With PBEsol, we obtain for Mg4Au8Al3Si (Pm-3m) a volume of 16.5 Å³ per atom.

Calculations on tetragonal MgLa2CoC (P4/mmm, #123) (at 4 GPa) with r2SCAN yield a volume of 20.9 Å³ per atom.

Calculations on orthorhombic PtNO2F6 (Cmmm, #65) with rev-vdW-DF2 yield a volume of 12.9 Å³ per atom.

With rVV10, we obtain for rhombohedral COS (carbonyl sulfide) (R3m, #160) (at 8 GPa) a volume of 14.5 Å³ per atom.

With SevenNet-0 (machine-learned potential), we obtain for hexagonal ZrMn6GaGe5 (P-6m2, #187) a volume of 14.2 Å³ per atom.

Calculations on demicheleite-(Br) (bismuth sulfobromide) (+3.6% biaxial strain in the (010) plane) with PET-MAD-S 1.6+D3(BJ) (machine-learned potential) yield a volume of 29.1 Å³ per atom. Experiment gives unstrained BiSBr (Pnma) a volume of 26.00 Å³/atom (diffraction).

With LDA, we obtain for rhombohedral LiCa2AgCl6 (R3, #146) (at 2 GPa) a volume of 21.4 Å³ per atom.

Calculations on monoclinic Zr2V2B3 (C2/m, #12) (+1% biaxial strain in the (010) plane) with MACE-MPA-0 (machine-learned potential) yield a volume of 14.0 Å³ per atom.

With MS-PBEl, we obtain for cubic Cr3Ni (Pm-3n, #223) (+1% biaxial strain in the (001) plane) a volume of 11.1 Å³ per atom.

With PBEsol, we obtain for trigonal GaAl4BSb6 (P3m1, #156) a volume of 27.3 Å³ per atom.

Calculations on V2MnAl (P42/mmc) with LAK yield a volume of 13.0 Å³ per atom.

Calculations on monoclinic La4OsRhFe2Si8 (Cm, #8) (+1% biaxial strain in the (001) plane) with PBEsol yield a volume of 18.3 Å³ per atom.

Calculations on monoclinic Mn2Ir (C2/m, #12) (at 6 GPa) with r2SCAN yield a volume of 11.6 Å³ per atom.

Calculations on orthorhombic Li2MgI4 (Cmmm, #65) with PET-MAD-S 1.6 (machine-learned potential) yield a volume of 30.6 Å³ per atom.

With PET-MAD-S 1.6 (machine-learned potential), we obtain for rhombohedral Ta4Si3P (R-3m, #166) a volume of 16.6 Å³ per atom.

Calculations on orthorhombic Pt3Pd2In (Fddd, #70) (at 7.5 GPa) with PBEsol yield a volume of 15.0 Å³ per atom.

Calculations on monoclinic AgNCO (P21/m, #11) (at 4.5 GPa) with rev-vdW-DF2 yield a volume of 12.8 Å³ per atom. Experiment gives AgNCO (P21/m) at ambient pressure a volume of 14.89 Å³/atom (diffraction).

With PBEsol, we obtain for orthorhombic Cs2PdF3Cl (Amm2, #38) a volume of 25.6 Å³ per atom.

Calculations on monoclinic Pb3Mg2S5 (C2/m, #12) with HSE06 yield a volume of 23.2 Å³ per atom.

Calculations on monoclinic NaSr2Fe2N3 (C2/c, #15) (-3% uniaxial strain along [100]) with r2SCAN yield a volume of 16.2 Å³ per atom.

Calculations on rhombohedral ordered CdS0.8Se0.2 (R3m, #160) (+1% biaxial strain in the (0001) plane) with PET-OMAD-S (machine-learned potential) yield a volume of 25.7 Å³ per atom.

With rev-vdW-DF2, we obtain for trigonal Mo3S4Te2 (P3m1, #156) (-1% biaxial strain in the (0001) plane) a volume of 20.4 Å³ per atom.

With GAM, we obtain for CsZn2I5 (C2) a volume of 46.6 Å³ per atom.

Calculations on trigonal PtSSe (P3m1, #156) (-1.5% biaxial strain in the (0001) plane) with r²SCAN+rVV10 yield a volume of 20.1 Å³ per atom.

Calculations on orthorhombic Sr4TaSbN2O6 (Amm2, #38) with PBEsol yield a volume of 14.6 Å³ per atom.

Calculations on tetragonal Ga2AsBi (I-42d, #122) (at 1.5 GPa) with AM05 yield a volume of 26.7 Å³ per atom.

With r2SCAN, we obtain for tetragonal Sr3Ru2S7 (I4/mmm, #139) a volume of 21.6 Å³ per atom.

Calculations on rhombohedral BaBiF6 (R-3m, #166) (at 4 GPa) with SevenNet-l3i5 (machine-learned potential) yield a volume of 15.8 Å³ per atom.

With PBEsol, we obtain for orthorhombic CoRu6Cu5 (Immm, #71) a volume of 12.4 Å³ per atom.

Calculations on tetragonal Hf2Pt2Co2ZnGa (P-4m2, #115) (at 6 GPa) with PBEsol yield a volume of 14.3 Å³ per atom.

With r²SCAN+rVV10, we obtain for rhombohedral AlBi2Se4 (R-3m, #166) a volume of 25.1 Å³ per atom.

With rVV10, we obtain for Zr5SSe9 (P3m1) (-2% biaxial strain in the (0001) plane) a volume of 25.0 Å³ per atom.